Computed values

compound & symmetry & case & theory & remark & result & experiment \\
\hline
LiSnAsTe & Pca21 & - & DFT (PBEsol) & - & net magnetization 0.00 μ_B/atom & - \\
ThSbAs & Pnma & - & r2SCAN meta-GGA & - & formation energy from the elements -1.05 eV atom⁻¹ & - \\
Li3VS4 & I-42m & - & r2SCAN meta-GGA & - & crystal density 2.02 g/cm³; decomposition energy (negative if stable) 17 meV per atom; cohesive energy E$_{c}$ 3.90 eV atom⁻¹ & - \\
Ca$_{5}$Pb$_{3}$ & P6$_{3}$/mcm, No. 193 & - & r2SCAN, for the best-conducting or the mean polarisation & above a zero of ε1 at 0.99 eV that is too damped to count & lowest plasmon resonance energy (max-conductivity or avg. polarization) 10.73 eV & - \\
cubic lead(II) titanate & - & - & r2SCAN+rVV10 & - & conduction-band density of states effective mass 5.92 m_0; minimum directional electron effective mass 0.74 m_0; largest principal value of the conduction-band effective mass tensor 0.74 m_0; splitting between the lowest and next conduction bands at the conduction band minimum 0.00 eV; hole density-of-states effective mass 1.11 m_0; effective hole mass m$_{h}$* along the direction of smallest mass 0.48 m_0 & - \\
MgNiGe & Pnma, No. 62 & - & r2SCAN meta-GGA & - & V/N 14.9 Å³ per atom & volume = 15.25 Å³/atom (293 K, diffraction) \\
CsIF & I4/mmm & - & DD-r2SCANH with spin-orbit coupling & - & computed band gap 4.12 eV & - \\
Cu$_{2}$W$_{2}$O$_{6}$Se & Fd$\bar{3}$m, No. 227 & - & r2SCAN meta-GGA & - & formation energy from the elements -1.60 eV atom⁻¹ & - \\
KAlO$_{2}$ (potassium metaaluminate) & I$\bar{4}$2d, No. 122 & - & r2SCAN meta-GGA & - & clamped-ion dielectric permittivity ε(∞) 2.58; wavenumber of the softest optical phonon 104 cm-1; top of the phonon spectrum at Γ with the LO–TO correction applied 937 cm-1; reciprocal effective permittivity for polarons (1/ε∞ − 1/ε0) 0.263 & - \\
SrNiN & P4/mmm, No. 123 & - & r2SCAN+rVV10 & - & V/N 16.9 Å³ per atom & - \\
YZnIn$_{6}$P$_{8}$ & F$\bar{4}$3m, No. 216 & - & r2SCAN meta-GGA & - & computed band gap 0.00 eV & - \\
HfBeB & P6$_{3}$/mmc, No. 194 & - & r2SCAN+rVV10 & - & V/N 11.2 Å³ per atom & - \\
RbNbS$_{3}$ & Cmc2$_{1}$, No. 36 & - & r2SCAN+rVV10 & - & V/N 26.7 Å³ per atom & - \\
GaCr$_{3}$O$_{4}$(OH)$_{4}$ & R3m, No. 160 & - & r2SCAN+rVV10 & - & largest local moment 2.40 μ_B; saturation magnetisation μ_0M_s 0.00 T; energy of the lowest non-ferromagnetic order relative to the ferromagnetic state -8 meV per magnetic atom & - \\
Hg2Ta2SeS3 & Pc & wavelength: 1016, thickness: 10 & r2SCAN+rVV10 & - & minimum plasma energy over polarizations 0.76 eV; ratio of the second-largest to the largest principal plasma energy 0.52; width of the transparency window above the lowest plasmon 0.00 eV; R(1016 nm) 46 %; plasmonic quality factor −ε$_{1}$/ε$_{2}$ at 1016 nm 0.25; L* 57 & - \\
TaWC2 & P63/mmc & - & r2SCAN meta-GGA & - & formation energy from the elements -0.24 eV atom⁻¹ & - \\
CdMo$_{3}$S$_{4}$ & P1, No. 1 & - & r2SCAN meta-GGA & - & formation energy from the elements -0.76 eV atom⁻¹ & - \\
LiNi2FeO4 & I4/mmm & - & r2SCANh & - & net magnetization 0.00 μ_B/atom & - \\
LaZnPO & P4/nmm, No. 129 & - & r2SCAN meta-GGA & - & crystal density 5.76 g/cm³; decomposition energy (negative if stable) -112 meV per atom; cohesive energy E$_{c}$ 4.99 eV atom⁻¹ & - \\
LiBeAs & P4/nmm & - & r2SCAN, of the electrons alone, at long wavelengths & - & refractive index n 2.843; birefringence magnitude 0.319 & - \\
PtSnSe & P2$_{1}$3, No. 198 & - & r2SCAN, of the electrons alone, at long wavelengths & - & refractive index n 4.670; birefringence magnitude 0.000 & - \\
TiGeO$_{4}$ & I4$_{1}$md, No. 109 & - & r2SCAN, for one domain at 0 K & - & magnitude of d$_{33}$ along [001] 0.9 pC/N & - \\
MoB$_{3}$ (molybdenum triboride) & R$\bar{3}$m, No. 166 & - & r2SCAN meta-GGA & - & crystal density 5.81 g/cm³; decomposition energy (negative if stable) 2 meV per atom; D(E$_{F}$) 0.11 per eV per atom & - \\
PbIBr (lead bromoiodide) & Pnma, No. 62 & - & HSE06 hybrid DFT & - & computed min. direct gap 3.45 eV & - \\